At the HSE06 level, Ge2S3Se (Pm) (remark: doubtful: it includes the strain energy of another functional's geometry) shows an enthalpy of formation of -0.19 eV/atom.
At the PBEsol level, polar orthorhombic zirconia (-1% biaxial strain in the (010) plane) (remark: without LO-TO splitting) shows a top zone-centre optical mode of 714 1/cm. When unstrained ZrO2 (monoclinic, P21/c) is measured, the highest zone-centre phonon is 757 cm⁻¹ (highest Raman-active mode, Raman spectroscopy).
According to r2SCAN, CaMg2Sb2 (P-3m1) has a mean phonon thermal conductivity κ_ph at a temperature of 300 K of 5.490 W/m·K, a κ_lat ⊥ c at 300 K of 5.723 W/m·K, a c-axis lattice thermal conductivity at 300 K of 5.024 W/m·K and a Tr(κ_L)/3 at 300 K with zero isotopic mass variance of 5.565 W/m·K. As measured, it has a thermal conductivity of 4.55 W/(m K) (polycrystal, 295 K, laser flash).
At the MACE-MPA-0 (machine-learned potential) level, HfTi2VN4 (P3m1) shows a softest optical mode frequency at q = 0 (negative if unstable) of 101.0 1/cm.